DFT results

When SrPdF4 (I4/mcm) is calculated with DFT-HSE06, the theoretical minimum direct band gap is 3.61 eV. When LiAlSeBr₂ (C222₁) is calculated with DFT-HSE06, the theoretical minimum direct band gap is 4.88 eV. When SrGe₃Br₆ (P3m1) is calculated with DFT-HSE06, the theoretical minimum direct band gap is 0.58 eV. When ZrI₃ (zirconium(III) iodide) (C2/c) is calculated with DFT-HSE06, the theoretical minimum direct band gap is 1.21 eV. When α-hafnium nitride bromide is calculated with DFT-HSE06, the theoretical minimum direct band gap is 3.22 eV. We ran DFT-HSE06 on BaMgSiSe4 (Ama2) and found that its theoretical minimum direct band gap is 3.40 eV. We ran DFT-HSE06 on CdThSnBr₈ (I4̄) and found that its theoretical minimum direct band gap is 3.94 eV. We ran r2SCAN+U on NaMnCl₃ (sodium manganese trichloride) (R3̄) and found that its theoretical minimum direct band gap is 4.57 eV. We ran r2SCAN0 on KPF₆ (potassium hexafluorophosphate) (I4/m) and found that its theoretical minimum direct band gap is 11.10 eV, its mass density is 2.18 g cm⁻³ and its formation energy with respect to competing phases is 23 meV per atom. When KPF6 (phase not stated) is measured, the density is 2.591 g/cm³. When BaCoO3 (Pbcm) is calculated with r2SCAN+U, the theoretical minimum direct band gap is 1.71 eV. When HgIBr (mercuric bromoiodide) (Pca2₁) is calculated with DFT-HSE06, the theoretical minimum direct band gap is 3.05 eV. As measured, HgIBr (alloy, Cmc21) has a band gap of 2.7 eV (approximate absorption edge from UV-vis diffuse reflectance). We ran DFT-HSE06 on Rb₂NaVO₄ (Cmc2₁) and found that its theoretical minimum direct band gap is 5.44 eV. We ran r2SCAN+U on Na₂VBr₂Cl₂ (Cmmm) and found that its theoretical minimum direct band gap is 3.19 eV. When vacancy-ordered double perovskite cesium palladium(IV) bromide is calculated with DFT-HSE06, the theoretical minimum direct band gap is 1.54 eV. We ran r2SCAN+U on VTcF₆ (P312) and found that its theoretical minimum direct band gap is 0.80 eV. We ran DFT-HSE06 on α-aluminum(III) oxide and found that its theoretical minimum direct band gap is 8.16 eV, its mass density is 4.00 g cm⁻³ and its formation energy with respect to competing phases is -342 meV per atom. When it is measured, the band gap is 8.8 eV (α, direct) and the density is 3.98 g/cm³ (corundum).